Computed values

compound	symmetry	case	method	remark	result	experiment
Ta2VCN2	P3m1	on the lattice of Ta2NbCN2	GGA-PBEsol	-	near-Fermi-level density of states (DOS, window half-width ≈ 0.2 eV) 0.538 states/eV per atom; Drude plasma energy ħω_p averaged over directions 3.529 eV; free-carrier plasma energy in the ab plane 4.245 eV; intraband plasma frequency ω$_{p}$ (E ∥ c) 1.148 eV; ⟨ρλ⟩ (orientational average) 13.18 10⁻¹⁶ Ω m²; ab-plane ρ × λ 9.087 10⁻¹⁶ Ω m²	-
Ti$_{3}$ZrNb$_{2}$N$_{6}$	No. 156	at a pressure of 12 GPa	PET-OMAD-S (machine-learned potential)	-	average volume per atom 10 Å^3/atom	-
Fe$_{4}$PtNi$_{3}$	No. 65	under uniaxial strain of -1% in the [010] direction	MACE-MPA-0 (machine-learned potential)	-	ΔE vs. the undeformed cell 0.683 meV atom⁻¹; uniaxial stress σ (positive in tension) -1.781 GPa	-
LiInSe$_{2}$	No. 140	-	r²SCAN	-	effective mass of electrons 0.23 mₑ	-
Pb$_{2}$FeNbO$_{6}$	No. 123	under uniaxial strain of -0.8% in the [001] direction	PET-OMat-S (machine-learned potential)	-	ΔE vs. the undeformed cell 0.529 meV atom⁻¹; uniaxial stress σ (positive in tension) -1.546 GPa	-
ZrTiN$_{2}$	No. 166	biaxially strained by -1.5% in the (0001) plane	r²SCAN	-	near-Fermi-level density of states (DOS, window half-width ≈ 0.2 eV) 0.328 states/eV per atom	-
CoPt$_{3}$Si$_{8}$	No. 65	under uniaxial strain of +1.5% in the [001] direction	GGA-PBE	doubtful	ΔE vs. the undeformed cell 1.297 meV atom⁻¹	-
Ti2NbN3	Cmmm	-	vdW-DF-cx	-	average volume per atom 10 Å^3/atom	-
Ti$_{2}$SiTe$_{6}$	No. 12	biaxially strained by -2% in the (001) plane	GGA-PBEsol	-	near-Fermi-level density of states (DOS, window half-width ≈ 0.2 eV) 0.476 states/eV per atom	-
TiNi3	Pm-3m	on the lattice of FeNi3	GGA-PBEsol	doubtful	near-Fermi-level density of states (DOS, window half-width ≈ 0.2 eV) 0.226 states/eV per atom	-
CoCu$_{2}$Al	No. 71	-	PET-OMat-S (machine-learned potential)	-	heat of formation -0.1 eV per atom	-
La2FeScO6	P4/mmm	-	GGA-PBEsol	-	average volume per atom 12 Å^3/atom	-
Fe$_{4}$Co$_{3}$Pd	No. 65	-	MACE-MPA-0 (machine-learned potential)	-	Hill shear modulus 77.76 GPa; aggregate Young's modulus Y (VRH) 205.7 GPa; Poisson's ratio from the Hill-averaged bulk and shear moduli 0.322; polycrystalline longitudinal sound velocity 5.882 km/s; transverse wave speed c$_{T}$ in a polycrystalline solid 3.012 km/s; elastic-constant Debye temperature T$_{D}$ 435.6 K	-
pre-perovskite PbTiO$_{3}$	No. 87	biaxially strained by -2.25% in the (110) plane	MACE-MPA-0 (machine-learned potential)	-	average volume per atom 15 Å^3/atom	unstrained PbTiO3 (I4/m): volume = 14.65 Å³/atom (293 K, diffraction)
Cs$_{2}$Zn$_{3}$N$_{2}$Se	No. 191	-	GGA-PBE	-	heat of formation -0.2 eV per atom	-
InAl$_{3}$O$_{6}$	No. 148	in the GaAl$_{3}$O$_{6}$ lattice	GGA-PBEsol	-	frequency of the lowest Γ-point optical mode (negative values denote imaginary frequencies) 120.3 1/cm; average high-frequency dielectric constant 3.416; direction-averaged n(0) 1.848; signed birefringence (n$_{ε}$ − n$_{ω}$) -0.086	-
Al4Se3S	P3m1	-	MACE-MPA-0+D3(BJ) (machine-learned potential)	-	elastic modulus C$_{44}$ 10.80 GPa	-
LiSbSe$_{2}$	No. 141	biaxially strained by -1.5% in the (100) plane	r²SCAN	-	unit-cell edge length c 11.29 Å; mass density 5.324 g cm⁻³; average nearest-neighbor distance 2.786 Å; smallest first-neighbour distance of selenium 2.786 Å; longest Se–X distance (X = first-shell neighbor) 2.841 Å; perpendicular strain ε$_{⊥}$ along the (100) normal 0.444 %	-
Na$_{2}$SnPbI$_{6}$	No. 83	-	HSEsol	-	theoretical minimum direct energy gap 1.613 eV	-
GeSiO$_{4}$	No. 5	+2.4% uniaxial deformation along [100], cell otherwise fixed	GGA-PBE	-	direction-averaged hole mass m$_{h}$ (harmonic mean) 2.148 mₑ; ΔE vs. the undeformed cell 1.483 meV atom⁻¹; uniaxial stress σ (positive in tension) 1.635 GPa	-
Pt$_{3}$Se$_{4}$Te$_{2}$	-	sheet	RPBE+SOC	-	theoretical bandgap 0.0 eV	-
TiSiO$_{4}$	No. 113	-	DFT-LDA	-	effective mass of electrons 2.00 mₑ	-
W$_{2}$Se$_{3}$Te	No. 156	-	HSE06@PBE	-	theoretical minimum direct energy gap 1.419 eV	-
MgZnTe$_{2}$	No. 156	biaxially strained by +2.4% in the (0001) plane	GGA-PBEsol	-	average volume per atom 31 Å^3/atom	-
PtPd$_{3}$SiGe$_{3}$	No. 6	-	DFT-LDA	-	near-Fermi-level density of states (DOS, window half-width ≈ 0.2 eV) 0.294 states/eV per atom	-
KLaHf$_{2}$O$_{6}$	No. 123	-	SevenNet-l3i5 (machine-learned potential)	-	average volume per atom 14 Å^3/atom	-
BiSbSeTe$_{2}$	No. 6	-	PET-OMAD-S+D3(BJ) (machine-learned potential)	-	frequency of the lowest Γ-point optical mode (negative values denote imaginary frequencies) 37.99 1/cm	-
HfTe$_{2}$	-	sheet, in the VTe$_{2}$ lattice	GGA-PBE	doubtful	near-Fermi-level density of states (DOS, window half-width ≈ 0.2 eV) 0.592 states/eV per atom	-
Cd$_{5}$Hg$_{2}$SeTe$_{6}$	No. 44	biaxially strained by +1% in the (001) plane	PET-OMAD-S+D3(BJ) (machine-learned potential)	-	ΔE vs. the undeformed cell 0.623 meV atom⁻¹; half-trace of the in-plane stress tensor (compression negative) 0.305 GPa	-
YNbO$_{4}$	No. 115	-	GGA-PBEsol	-	a-axis length 3.555 Å; unit-cell edge length c 5.346 Å; mass density 6.041 g cm⁻³; average nearest-neighbor distance 2.088 Å	YNbO4 (β-fergusonite, C2/c): density = 5.57 g/cm³ (calculated from cell)
Pd5AgSn2	Pmm2	at 2.5 GPa	DFT-LDA	-	DOS at the Fermi level 0.404 states/eV per atom	-
orthorhombic PdSi	-	-	GGA-PBEsol	-	average volume per atom 15 Å^3/atom	volume = 14.51 Å³/atom (diffraction)